First-principles data

- rhombohedral MnPtF6 (R-3): HSE (remark: not the ground state) total magnetic moment per atom 0.6 μ_B/atom
- wurtzite AlAs (P63mc): TPSS volume per atom 23 Å3/atom [experimental value: AlAs (F-43m): volume = 22.67 Å³/atom (diffraction)]